{"formula": "hafnium diboride", "sg": "P6/mmm", "case": "on the lattice of NbB2", "xc": "DFT-PBE", "remark": "without LO-TO splitting", "highest zone-center phonon [cm⁻¹]": 830}
{"formula": "TiPt₃Al₈", "sg": "C222", "xc": "EAM (force field)", "remark": "doubtful: it relaxed to a cell whose proportions differ from the given one's by over 8%; without LO-TO splitting", "highest zone-center phonon [cm⁻¹]": 309}
{"formula": "B4 magnesium oxide", "xc": "MACE-MPA-0+D3(BJ) (machine-learned potential)", "remark": "without LO-TO splitting", "highest zone-center phonon [cm⁻¹]": 529, "experiment": "MgO (rocksalt, Fm-3m): highest zone-centre phonon 396 cm⁻¹ (single crystal, 300 K, infrared spectroscopic ellipsometry)"}
{"formula": "L12 NbRh₃", "xc": "DFT-PBEsol", "remark": "without LO-TO splitting", "highest zone-center phonon [cm⁻¹]": 221}
{"formula": "Ca₃BeF₈", "sg": "Cmmm", "xc": "AM05", "remark": "doubtful; without LO-TO splitting", "highest zone-center phonon [cm⁻¹]": 472}
{"formula": "tantalum carbide", "sg": "P6₃/mmc", "xc": "DFT-PBE", "remark": "without LO-TO splitting", "highest zone-center phonon [cm⁻¹]": 694}
{"formula": "GST124", "sg": "R3m", "xc": "DFT (LDA)", "remark": "without LO-TO splitting", "highest zone-center phonon [cm⁻¹]": 179, "experiment": "GeSb2Te4 (alloy, R-3m): highest zone-centre phonon 172.5 cm⁻¹ (film, Raman scattering at 633 nm)"}
{"formula": "TiTaSi2", "sg": "P-6m2", "case": "+2.4% uniaxial strain along [001]", "xc": "DFT (r2SCAN)", "remark": "without LO-TO splitting", "highest zone-center phonon [cm⁻¹]": 419}
{"formula": "Zn2HfO4", "sg": "Fd-3m", "xc": "SevenNet-0+D3(BJ) (machine-learned potential)", "remark": "without LO-TO splitting", "highest zone-center phonon [cm⁻¹]": 778}
{"formula": "CdCuO₂", "sg": "P4/mmm", "xc": "MACE-MPA-0 (machine-learned potential)", "remark": "without LO-TO splitting", "highest zone-center phonon [cm⁻¹]": 514}
{"formula": "SnSi3", "sg": "P3m1", "case": "on the lattice of GeSi3", "xc": "PET-OMAD-S (machine-learned potential)", "remark": "without LO-TO splitting", "highest zone-center phonon [cm⁻¹]": 521}
{"formula": "HfO2", "sg": "P42/nmc", "case": "+0.5% biaxial strain in the (001) plane", "xc": "DFT-PBEsol", "remark": "without LO-TO splitting", "highest zone-center phonon [cm⁻¹]": 663, "experiment": "unstrained HfO2 (monoclinic, P21/c): highest zone-centre phonon 774 cm⁻¹ (highest Raman-active mode, Raman spectroscopy)"}
{"formula": "NaScPd₆O₈", "sg": "Pm3̄", "xc": "DFT-PBE", "remark": "doubtful; without LO-TO splitting", "highest zone-center phonon [cm⁻¹]": 578}
{"formula": "tungsten trioxide", "sg": "P4/nmm", "xc": "DFT (LDA)", "remark": "without LO-TO splitting", "highest zone-center phonon [cm⁻¹]": 1070}
{"formula": "Hf₂Si₂SeS", "sg": "P4mm", "case": "+1.5% uniaxial strain along [001]", "xc": "SCAN", "remark": "without LO-TO splitting", "highest zone-center phonon [cm⁻¹]": 350}
{"formula": "Co₉PtNi₂", "sg": "P4/mmm", "xc": "PET-OMat-S (machine-learned potential)", "remark": "without LO-TO splitting", "highest zone-center phonon [cm⁻¹]": 255}
{"formula": "Ru3Si", "sg": "Fm-3m", "xc": "SevenNet-l3i5 (machine-learned potential)", "remark": "without LO-TO splitting", "highest zone-center phonon [cm⁻¹]": 226}
{"formula": "CoAgCu₂", "sg": "R3m", "xc": "EAM (force field)", "remark": "without LO-TO splitting", "highest zone-center phonon [cm⁻¹]": 260}
{"formula": "ScGaAl₂O₆", "sg": "R3", "case": "+3% biaxial strain in the (0001) plane", "xc": "DFT-PBE", "remark": "without LO-TO splitting", "highest zone-center phonon [cm⁻¹]": 637}
{"formula": "Ni₄TiGeO₈", "sg": "F4̄3m", "xc": "rigid-ion Morse (force field)", "remark": "not the ground state; without LO-TO splitting", "highest zone-center phonon [cm⁻¹]": 865}
{"formula": "K₂Li₈NbVO₁₀", "sg": "P1", "xc": "PET-OMat-S (machine-learned potential)", "remark": "without LO-TO splitting", "highest zone-center phonon [cm⁻¹]": 804}
{"formula": "ordered V₅Sn₁.₅Si₁.₅", "sg": "P6̄2m", "xc": "SevenNet-0 (machine-learned potential)", "remark": "without LO-TO splitting", "highest zone-center phonon [cm⁻¹]": 423}
{"formula": "ordered Sn₀.₂Si₀.₈C", "sg": "P3m1", "case": "+1.6% biaxial strain in the (0001) plane, other dimensions held", "xc": "DFT-PBEsol", "remark": "without LO-TO splitting", "highest zone-center phonon [cm⁻¹]": 893}
{"formula": "PbAl₂HfO₆", "sg": "P4/mmm", "xc": "MACE-MPA-0 (machine-learned potential)", "remark": "without LO-TO splitting", "highest zone-center phonon [cm⁻¹]": 841}
{"formula": "ordered Ge₀.₇₅Si₀.₂₅", "sg": "C2/m", "xc": "GFN1-xTB (tight binding)", "remark": "without LO-TO splitting", "highest zone-center phonon [cm⁻¹]": 421}
{"formula": "beta1-PdZn", "xc": "DFT-PBEsol", "remark": "without LO-TO splitting", "highest zone-center phonon [cm⁻¹]": 215}
{"formula": "Mg₂CdZn₃O₆", "sg": "Cm", "case": "-2.25% uniaxial strain along [001]", "xc": "DFT-PBEsol", "remark": "without LO-TO splitting", "highest zone-center phonon [cm⁻¹]": 576}
{"formula": "tetragonal calcium peroxide", "sg": "I4/mmm", "xc": "DFT-PBE", "remark": "without LO-TO splitting", "highest zone-center phonon [cm⁻¹]": 866}
{"formula": "MgMn₅Ir₂", "sg": "Amm2", "xc": "MACE-MPA-0 (machine-learned potential)", "remark": "without LO-TO splitting", "highest zone-center phonon [cm⁻¹]": 329}
{"formula": "In₂Ga₂P₃Bi", "sg": "Cm", "xc": "DFT-PBEsol", "remark": "without LO-TO splitting", "highest zone-center phonon [cm⁻¹]": 339}
{"formula": "SrMgS2", "sg": "R-3m", "xc": "PET-MAD-S 1.6 (machine-learned potential)", "remark": "without LO-TO splitting", "highest zone-center phonon [cm⁻¹]": 287}
{"formula": "Ca₂Ir₂O₅", "sg": "P4/mmm", "xc": "MACE-MPA-0 (machine-learned potential)", "remark": "without LO-TO splitting", "highest zone-center phonon [cm⁻¹]": 884}